Calculated properties

trigonal La2K2SSe3 (space group P3m1, No. 156) was studied in r2SCAN, where its density equals 4.087 g/cm³, its mean distance to the nearest neighbour equals 3.081 Å, its lattice constant a equals 4.386 Å, its lattice constant c equals 15.24 Å and its mean distance from the K site to its 6 nearest neighbours equals 3.353 Å.

BaInO6I (space group P312) was studied in r2SCAN, where its density equals 5.419 g/cm³, its mean distance to the nearest neighbour equals 2.012 Å, its lattice constant a equals 5.441 Å, its lattice constant c equals 5.678 Å and its mean distance from the Ba site to its 6 nearest neighbours equals 2.704 Å.

Within r2SCAN, tetragonal Al4PN2Sb (space group P-4m2, No. 115) is found to have a density of 3.720 g/cm³, a mean distance to the nearest neighbour of 2.080 Å, a lattice constant a of 3.479 Å, a lattice constant c of 10.65 Å and a mean distance from the Al site to its first shell of neighbours of 2.068 Å.

orthorhombic AlTa7 (space group Cmmm, No. 65) was studied in PBEsol, where its density equals 15.47 g/cm³, its mean distance to the nearest neighbour equals 2.806 Å, its lattice constant a equals 6.545 Å, its lattice constant b equals 9.205 Å, its lattice constant c equals 4.610 Å and its mean distance from the Ta site to its first shell of neighbours equals 2.943 Å.

Within r2SCAN, Ga3B4Sb7 (space group R3m) is found to have a density of 5.832 g/cm³, a mean distance to the nearest neighbour of 2.371 Å, a lattice constant a of 3.970 Å, a lattice constant c of 69.14 Å and a mean distance from the Sb site to its 4 nearest neighbours of 2.449 Å.

orthorhombic tungsten triselenide (WSe3) (space group Pbcm, No. 57) was studied in r2SCAN, where its density equals 4.183 g/cm³, its mean distance to the nearest neighbour equals 2.282 Å, its lattice constant a equals 6.740 Å, its lattice constant b equals 12.65 Å and its mean distance from the Se site to its first shell of neighbours equals 2.313 Å.

SrCuSn (space group P63/mmc) was studied in PBEsol, where its density equals 5.682 g/cm³, its mean distance to the nearest neighbour equals 2.851 Å, its lattice constant a equals 4.412 Å, its lattice constant c equals 9.359 Å and its mean distance from the Sn site to its 3 nearest neighbours equals 2.547 Å.

orthorhombic HgCdTe2 (space group Pmn2_1, No. 31) was studied in r2SCAN, where its density equals 6.669 g/cm³, its mean distance to the nearest neighbour equals 2.840 Å, its lattice constant a equals 4.648 Å, its lattice constant b equals 9.285 Å, its lattice constant c equals 6.557 Å and its mean distance from the Te site to its 4 nearest neighbours equals 2.843 Å.

Within r2SCAN, RbScGeBr2Cl4 (space group C2) is found to have a density of 2.830 g/cm³, a mean distance to the nearest neighbour of 2.637 Å, a lattice constant a of 6.953 Å, a lattice constant b of 11.65 Å, a lattice constant c of 7.331 Å and a β of the conventional cell of 93.73 °.

Within r2SCAN, cubic Cu2Ge (space group Fm-3m, No. 225) is found to have a density of 7.461 g/cm³, a mean distance to the nearest neighbour of 2.435 Å, a lattice constant a of 5.623 Å and a mean distance from the Cu site to its 4 nearest neighbours of 2.435 Å.

Within r2SCAN, rhombohedral RhNaF6 (space group R-3, No. 148) is found to have a density of 3.546 g/cm³, a mean distance to the nearest neighbour of 1.919 Å and a mean distance from the Rh site to its 6 nearest neighbours of 1.867 Å.

orthorhombic Ga3In2P3Se3 (space group Pmm2, No. 25) was studied in r2SCAN, where its density equals 4.767 g/cm³, its mean distance to the nearest neighbour equals 2.419 Å, its lattice constant a equals 3.950 Å, its lattice constant b equals 12.16 Å, its lattice constant c equals 5.574 Å and its mean distance from the Se site to its first shell of neighbours equals 2.552 Å.

Within r2SCAN, rhombohedral CsRbBr2 (space group R-3m, No. 166) is found to have a density of 3.480 g/cm³, a mean distance to the nearest neighbour of 3.525 Å, a lattice constant a of 5.024 Å, a lattice constant c of 24.77 Å and a mean distance from the Cs site to its 6 nearest neighbours of 3.634 Å.

orthorhombic RhLa2 (space group Pnnm, No. 58) was studied in r2SCAN, where its density equals 6.400 g/cm³, its mean distance to the nearest neighbour equals 2.858 Å, its lattice constant a equals 6.797 Å, its lattice constant b equals 6.802 Å, its lattice constant c equals 4.273 Å and its mean distance from the Rh site to its 6 nearest neighbours equals 2.885 Å.

Within r2SCAN, Hg2AgInSe4 (space group I-42m) is found to have a density of 6.770 g/cm³, a mean distance to the nearest neighbour of 2.634 Å, a lattice constant a of 6.167 Å, a lattice constant c of 12.12 Å and a mean distance from the Hg site to its 4 nearest neighbours of 2.681 Å.

rhombohedral AuB4 (space group R-3m, No. 166) was studied in r2SCAN, where its density equals 9.072 g/cm³, its mean distance to the nearest neighbour equals 1.841 Å, its lattice constant a equals 2.929 Å, its lattice constant c equals 17.75 Å and its mean distance from the Au site to its 8 nearest neighbours equals 2.438 Å.

Cd2Zn3O5 (space group R3m) was studied in r2SCAN, where its density equals 6.186 g/cm³, its mean distance to the nearest neighbour equals 2.018 Å, its lattice constant a equals 3.335 Å, its lattice constant c equals 41.89 Å and its mean distance from the O site to its 4 nearest neighbours equals 2.065 Å.

Within r2SCAN, monoclinic AuAl (space group Cm, No. 8) is found to have a density of 11.22 g/cm³, a mean distance to the nearest neighbour of 2.611 Å, a lattice constant a of 9.602 Å, a lattice constant b of 3.234 Å, a lattice constant c of 6.651 Å and a β of the conventional cell of 105.8 °. In the lab, AuAl (monoclinic B31, P21/m) shows a density of 10.7 g/cm³.

Within r2SCAN, trigonal strontium aluminosilicate (SrAl2Si2O8) (space group P-3, No. 147) is found to have a density of 3.036 g/cm³, a mean distance to the nearest neighbour of 1.707 Å, a lattice constant a of 5.200 Å, a lattice constant c of 7.607 Å and a mean distance from the Sr site to its 6 nearest neighbours of 2.602 Å. When SrAl2Si2O8 (P-3) is measured, c = 7.56 Å (powder XRD). When SrAl2Si2O8 (phase not stated) is measured, the density is 3.12 g/cm³.

Within r2SCAN, tetragonal Ga2CO (space group P-4m2, No. 115) is found to have a density of 5.721 g/cm³, a mean distance to the nearest neighbour of 1.971 Å, a lattice constant a of 3.346 Å, a lattice constant c of 4.341 Å and a mean distance from the Ga site to its 4 nearest neighbours of 1.996 Å.

cubic V4WMo (space group F-43m, No. 216) was studied in r2SCAN, where its density equals 9.489 g/cm³, its mean distance to the nearest neighbour equals 2.605 Å, its lattice constant a equals 6.969 Å and its mean distance from the Mo site to its 16 nearest neighbours equals 2.921 Å.

orthorhombic Co2BaAs2 (space group Fmmm, No. 69) was studied in r2SCAN, where its density equals 6.986 g/cm³, its mean distance to the nearest neighbour equals 2.518 Å and its mean distance from Co to its 4 nearest neighbours equals 2.307 Å.

monoclinic Zr2HfSe5S (space group Cm, No. 8) was studied in r2SCAN+D3(BJ), where its density equals 5.810 g/cm³, its mean distance to the nearest neighbour equals 2.616 Å, its lattice constant a equals 6.500 Å, its lattice constant b equals 11.26 Å, its lattice constant c equals 6.151 Å and its β of the conventional cell equals 90.08 °.

Within r2SCAN, tetragonal HfNi2Ge2 (space group I4/mmm, No. 139) is found to have a density of 10.14 g/cm³, a mean distance to the nearest neighbour of 2.430 Å, a lattice constant a of 3.813 Å, a lattice constant c of 9.933 Å and a mean distance from the Hf site to its 16 nearest neighbours of 3.040 Å.

monoclinic Ge2SSeTe2 (space group C2, No. 5) was studied in PBEsol, where its density equals 4.892 g/cm³, its mean distance to the nearest neighbour equals 2.394 Å, its lattice constant a equals 11.50 Å, its lattice constant b equals 6.073 Å, its lattice constant c equals 5.528 Å and its β of the conventional cell equals 115.9 °.

TiSi4C5 (space group Imm2) was studied in r2SCAN, where its density equals 3.364 g/cm³, its mean distance to the nearest neighbour equals 1.897 Å, its lattice constant a equals 3.115 Å, its lattice constant b equals 15.78 Å, its lattice constant c equals 4.423 Å and its mean distance from the Ti site to its 4 nearest neighbours equals 2.025 Å.

FrPtCl6 (space group R-3m) was studied in PBEsol, where its density equals 4.445 g/cm³, its mean distance to the nearest neighbour equals 2.489 Å, its lattice constant a equals 6.793 Å, its lattice constant c equals 17.69 Å and its mean distance from Cl to its nearest neighbour equals 2.307 Å.

In3GaS4Te2 (space group P1) was studied in r2SCAN, where its density equals 4.411 g/cm³, its mean distance to the nearest neighbour equals 2.418 Å, its lattice constant a equals 7.037 Å, its lattice constant b equals 7.175 Å, its lattice constant c equals 7.785 Å and its mean distance from Ga to its 4 nearest neighbours equals 2.389 Å.

cubic AlTl2LiCl6 (space group Fm-3m, No. 225) was studied in HSE06, where its density equals 4.545 g/cm³, its mean distance to the nearest neighbour equals 2.589 Å, its lattice constant a equals 9.858 Å and its mean distance from the Tl site to its 12 nearest neighbours equals 3.488 Å.

orthorhombic CuRhWNb (space group Pmm2, No. 25) was studied in r2SCAN, where its density equals 12.55 g/cm³, its mean distance to the nearest neighbour equals 2.714 Å, its lattice constant a equals 2.733 Å, its lattice constant b equals 4.448 Å, its lattice constant c equals 4.825 Å and its mean distance from the Rh site to its 12 nearest neighbours equals 2.744 Å.

Within r2SCAN, tetragonal CrNb3 (space group P4/mmm, No. 123) is found to have a density of 8.403 g/cm³, a mean distance to the nearest neighbour of 2.737 Å, a lattice constant a of 3.171 Å, a lattice constant c of 6.499 Å and a mean distance from the Nb site to its first shell of neighbours of 2.941 Å.

Pb2MgS2Se (space group P-3m1) was studied in HSE06, where its density equals 6.607 g/cm³, its mean distance to the nearest neighbour equals 2.855 Å, its lattice constant a equals 4.068 Å, its lattice constant c equals 10.20 Å and its mean distance from the Mg site to its 6 nearest neighbours equals 2.716 Å.